Calculated properties

| compound | symmetry | system | method | remark | result | experimental value |
|---|---|---|---|---|---|---|
| C49-Si2Ti (001) | - | t_film = 3.6 Å | revPBE | doubtful: it includes the strain energy of another functional's geometry | surface energy 1.56 J/m² | - |
| ordered Mg0.5Cd0.5Se0.25Te0.75 | C2 | Sb substituting for Te (site 1 of 2), 5.56% Sb doping | GGA-PBEsol | - | net spin moment of the cell 1 μB; largest spin moment on one atom 0.201 μB | - |
| LaPd2Sb2 (100) | P4/nmm | t_film = 4.6 Å | r2SCAN meta-GGA | doubtful: the k-mesh, or the interpolation on it, may be too coarse | density of states within about 0.2 eV of the Fermi level 0.446 states/eV per atom | - |
| AlGa5N6 | P31m | - | PBE+D3(BJ) | - | calculated widest gap near the Fermi level 2.408 eV; calculated gap between filled and empty levels 2.408 eV | - |
| ClNOs2P2 | Pc | - | DFT-LDA | - | bulk modulus 217 GPa | - |
| Si2CGe | Cm | (010) surface, 3.4 Å film | PET-OMat-S (machine-learned potential) | - | surface energy 0.79 J/m² | - |
| AgCd | - | (11-20) film, about 8 Å thick, with Zn for the outermost Ag | GGA-PBEsol | - | mean distance to the nearest neighbour 2.734 Å; height between the outermost atoms 6.080 Å; distance from a replaced site to the nearest atom of the rest of the film 2.658 Å | - |
| ordered ScTa0.5Nb0.5O4 | C2 | - | SevenNet-0 (machine-learned potential) | - | shear modulus (Hill average) 52.18 GPa; Young's modulus (Hill average) 138.4 GPa; highest zone-centre vibration of the computed cell 775.1 cm⁻¹; Poisson's ratio (Hill average) 0.327; longitudinal speed of sound in a polycrystal 5.835 km/s; transverse speed of sound in a polycrystal 2.961 km/s | - |
| GaLiSSe | Pmn21 | - | PET-OMat-S (machine-learned potential) | - | lowest optical phonon at the zone centre (negative if imaginary) 34.68 cm⁻¹ | - |
| ZrTiO4 | P21212 | - | optB88-vdW | - | calculated smallest direct gap 2.682 eV | ZrTiO4 (alloy, Pbcn): band gap = 3.65 eV (diffuse reflectance at room temperature) |
| CdZnO2 | P3m1 | (11-20) surface, 6.9 Å film | PBEsol+D3(BJ) | doubtful: it includes the strain energy of another functional's geometry | surface energy 0.98 J/m² | - |
| O4VW | Cmmm | - | PET-OMat-S (machine-learned potential) | doubtful: it relaxed to a cell whose proportions differ from the given one's by over 8%; without LO-TO splitting | highest zone-center phonon 824 cm⁻¹ | - |
| SSeW | C2/m | - | PBE+D3(BJ) | - | lattice constant a 25.64 Å; lattice constant b 3.216 Å; lattice constant c 5.557 Å; density 8.719 g/cm³; mean distance to the nearest neighbour 2.447 Å; β of the conventional cell 101.4 ° | - |
| BiSb3 | R3m | - | PET-OMAD-S (machine-learned potential) | - | formation energy 0.00 eV per atom | - |
| TaWS4 | P-6m2 | - | rev-vdW-DF2 | - | density of states within about 0.4 eV of the Fermi level 0.347 states/eV per atom; shear modulus (Hill average) 35.29 GPa; Young's modulus (Hill average) 88.00 GPa; elastic constant C11 216.0 GPa; elastic constant C12 61.07 GPa; elastic constant C13 9.05 GPa | - |
| GaMgO4Sc | R3m | - | GGA-PBEsol | without LO-TO splitting | highest zone-center phonon 664 cm⁻¹ | - |